Computed values

DFT (PBEsol) gives CoNiAgCu (Pmm2) (-0.5% uniaxial strain along [001]) a DOS within ~0.2 eV of E$_{F}$ of 1.141 states/eV per atom, an average Fermi velocity of 2.415 10⁵ m/s, a spin polarisation near the Fermi level of -65.00 %, a largest atomic spin magnetic moment of 1.663 μB, a magneto-crystalline anisotropy energy per atom (positive values indicate an easy axis) of 0.065 meV per atom and a uniaxial magnetocrystalline anisotropy constant K$_{u}$ (positive for easy axis) of 0.853 MJ/m³. DFT (r2SCAN) gives Ca4Rh2Au2CN (I4/mmm) a ΔH$_{f}$ of -0.68 eV per atom. hybrid DFT (HSE06) predicts that rhombohedral InMoO$_{2}$ (R$\bar{3}$m, No. 166) has a calculated VBM–CBM gap of 0.00 eV. DFT (PBEsol) gives tetragonal AuRuMn$_{2}$Sb$_{2}$ (P$\bar{4}$m2, No. 115) (+3% uniaxial deformation along [110]) a DOS within ~0.2 eV of E$_{F}$ of 0.512 states/eV per atom, a spin polarisation near the Fermi level of 52.52 %, a largest atomic spin magnetic moment of 3.596 μB, a strain energy per atom of 3.005 meV per atom and a uniaxial stress (+ tensile, − compressive) of 1.685 GPa. DFT (r2SCAN) gives orthorhombic ordered Mg$_{0.25}$Cd$_{0.75}$O (Cmmm, No. 65) (P2/m site ordering) a ΔE relative to the Cmmm configuration of 0.002 meV per atom. HSE06+D3 gives the sodium tantalum iodide NaTaI6 (C2/m) a cell volume per atom of 40.8 Å3/atom. hybrid DFT (HSE06) gives orthorhombic Bi$_{2}$Ba$_{2}$O$_{5}$ (Ima2, No. 46) a unit-cell parameter a of 16.01 angstrom, a unit-cell parameter b of 6.581 angstrom, a c of 6.762 angstrom, a ρ of 7.204 g/cm^3, a ⟨d$_{NN}$⟩ of 2.203 angstrom and a minimum first-shell distance around Bi of 2.045 angstrom. DFT (PBEsol) predicts that monoclinic VNbTaO$_{6}$ (Cm, No. 8) (120° spin spiral) has a largest atomic spin magnetic moment of 2.401 μB and an energy relative to the ferromagnetically initialized solution of 6.665 meV per V atom. TASK gives orthorhombic ordered Hf$_{0.5}$Zr$_{0.5}$O$_{2}$ (Cmmm, No. 65) (sheared by +1.5% between the [100] and [001] axes) a calculated minimum direct band gap of 5.008 eV. PET-MAD-S 1.6 (machine-learned potential) predicts that Ti5Zn2Al (I4/mmm) has a ΔH$_{f}$ of -0.27 eV per atom. MACE-MPA-0 (machine-learned potential) predicts that tetragonal W$_{2}$LaSi$_{2}$C (P4/mmm, No. 123) has a ΔH$_{f}$ of -0.43 eV per atom. PBEsol+D3(BJ) gives tetragonal ZnCaSr$_{4}$ (P4/mmm, No. 123) (-3.6% equibiaxial strain in (001)) a DOS within ~0.2 eV of E$_{F}$ of 1.122 states/eV per atom. r2SCAN+D3(BJ) predicts that tetragonal MgGeO$_{3}$ (P4mm, No. 99) (cell parameters taken from MgTiO$_{3}$) (remark: doubtful) has a hole conductivity effective mass (directional harmonic mean) of 1.661 m0. evGW0@PBEsol predicts that Al7PAs2Sb4 (R3m) (at 6 GPa) has a calculated VBM–CBM gap of 1.01 eV. HSE06+D3 gives rhombohedral CdTe (R$\bar{3}$m, No. 166) a cell volume per atom of 32.9 Å3/atom. In the lab, CdTe (F-43m) shows a volume of 34.01 Å³/atom (diffraction). PBE0 predicts that trigonal Bi$_{2}$Pb$_{2}$S$_{5}$ (P3m1, No. 156) (P3m1 ordering, 36% unlike pairs) (remark: doubtful: it includes the strain energy of another functional's geometry) has an energy measured from that of the P$\bar{3}$m1 ordering with an unlike-pair fraction of 29% of 25.52 meV per atom. DFT (PBEsol) predicts that orthorhombic Zn$_{2}$CaO$_{3}$ (Immm, No. 71) (under an applied pressure of 5 GPa) has a cell volume per atom of 11.1 Å3/atom. DFT (r2SCAN) predicts that rhombohedral Be$_{2}$CaNa$_{2}$F$_{8}$ (R$\bar{3}$m, No. 166) has a cell volume per atom of 10.8 Å3/atom. DFT (PBEsol) predicts that Hg3Pb2S2Te3 (Cm) (on the lattice of Cd2Hg3S2Te3) has a calculated VBM–CBM gap of 0.25 eV. hybrid DFT (HSE06) gives tetragonal Pb$_{4}$MgSSe$_{4}$ (I4/m, No. 87) a calculated VBM–CBM gap of 1.34 eV. DFT (r2SCAN) predicts that trigonal Pt$_{2}$CoTi$_{3}$Si$_{3}$ (P3m1, No. 156) has a unit-cell parameter a of 3.998 angstrom, a c of 10.60 angstrom, a ρ of 7.661 g/cm^3 and a ⟨d$_{NN}$⟩ of 2.463 angstrom. r2SCAN+D4 predicts that rhombohedral Hg$_{2}$CdS$_{2}$Se (R3m, No. 160) (-0.75% equibiaxial strain in (0001)) has a cell volume per atom of 26.6 Å3/atom. rev-vdW-DF2 predicts that monoclinic Pt$_{3}$Hf$_{2}$SSe$_{9}$ (Cm, No. 8) has a cell volume per atom of 22.4 Å3/atom. DFT (r2SCAN) predicts that cubic Fe (Fm$\bar{3}$m, No. 225) (two-up, two-down spin sequence) (remark: doubtful) has a cell volume per atom of 11.6 Å3/atom. As measured, Fe (Im-3m) has a volume of 11.78 Å³/atom (298 K, diffraction). DFT (PBEsol) gives tetragonal Pt$_{2}$Si (I4/mmm, No. 139) (-1% uniaxial deformation along [110]) a cell volume per atom of 15.2 Å3/atom. When unstrained Pt2Si (I4/mmm) is measured, the volume is 15.49 Å³/atom (diffraction). DFT (r2SCAN) predicts that Ti4RuAu (P4/mmm) has a cell volume per atom of 16.1 Å3/atom. SevenNet-l3i5 (machine-learned potential) predicts that hexagonal PbCsGeO$_{3}$F (P$\bar{6}$m2, No. 187) has a cell volume per atom of 22.0 Å3/atom. hybrid DFT (HSE06) gives tetragonal Mn$_{3}$W$_{5}$ (I4/mmm, No. 139) (remark: doubtful) a ΔH$_{f}$ of 0.48 eV per atom. DFT (PBEsol) gives rhombohedral Cd$_{3}$Sn$_{2}$Se$_{2}$Te$_{3}$ (R$\bar{3}$m, No. 166) a cell volume per atom of 26.6 Å3/atom. DFT (PBEsol) gives In4Al3N7 (R3m) a ΔH$_{f}$ of -0.35 eV per atom. DFT (PBEsol) gives rhombohedral Zn$_{6}$CdSe$_{7}$ (R3m, No. 160) (+1.5% (0001) biaxial strain, out-of-plane dimension fixed) an electron effective mass m* of 0.08 m0. rVV10 gives C2H12F6N6Ti (C2/m) (at 8 GPa) a lowest zone-center optical phonon frequency (negative if imaginary) of 64.04 cm-1.